Mg₃TaIr₄ (space group P4/mmm, tetragonal) / r2SCAN meta-GGA / shear modulus of elasticity 105 GPa / Young's modulus 267 GPa
ZrNb₂Te₆ (space group C2/m, monoclinic) / r2SCAN+D4 / shear modulus of elasticity 22 GPa / Young's modulus 53 GPa
Pt₂GeBi₃ (space group P2₁, monoclinic) / r2SCAN meta-GGA / shear modulus of elasticity 20 GPa / Young's modulus 57 GPa
CuAl5 (space group P4/mmm) / DFT-LDA / shear modulus of elasticity 34 GPa / Young's modulus 92 GPa
Y₂InSe (space group Cmcm, orthorhombic) / r2SCAN+rVV10 / shear modulus of elasticity 39 GPa / Young's modulus 100 GPa
Bi2TeBr (space group R-3m) / r2SCAN+rVV10 / shear modulus of elasticity 13 GPa / Young's modulus 32 GPa
CaCuSeF (space group P4/nmm) / r2SCAN meta-GGA / shear modulus of elasticity 34 GPa / Young's modulus 89 GPa
perovskite-type rubidium tantalate / r2SCAN meta-GGA / shear modulus of elasticity 138 GPa / Young's modulus 339 GPa
Ti₃MoB₄ (space group Amm2, orthorhombic) / r2SCAN meta-GGA / shear modulus of elasticity 205 GPa / Young's modulus 480 GPa
ThCr2Si2C (space group P4/mmm) / DFT-LDA / shear modulus of elasticity 138 GPa / Young's modulus 340 GPa
Mg8CdZn3Te12 (space group P1) / r2SCAN+rVV10 / shear modulus of elasticity 15 GPa / Young's modulus 41 GPa
CaHfSb₂ (space group R-3m, rhombohedral) / r2SCAN meta-GGA / shear modulus of elasticity 36 GPa / Young's modulus 91 GPa
SrCa3O4 (space group Pm-3m) / r2SCAN meta-GGA / shear modulus of elasticity 74 GPa / Young's modulus 182 GPa
Zr₂Tc (space group Cmcm, orthorhombic) / r2SCAN meta-GGA / shear modulus of elasticity 59 GPa / Young's modulus 154 GPa
Ca₂Bi₂Te₅ (space group P-3m1, trigonal) / r2SCAN+rVV10 / shear modulus of elasticity 20 GPa / Young's modulus 51 GPa
HfZrB₄ (space group Pmmm, orthorhombic) / r2SCAN meta-GGA / shear modulus of elasticity 246 GPa / Young's modulus 555 GPa; vs experiment: HfZrB4 (alloy, P6/mmm): Young's modulus 528.2 GPa (98% dense, micro-indentation)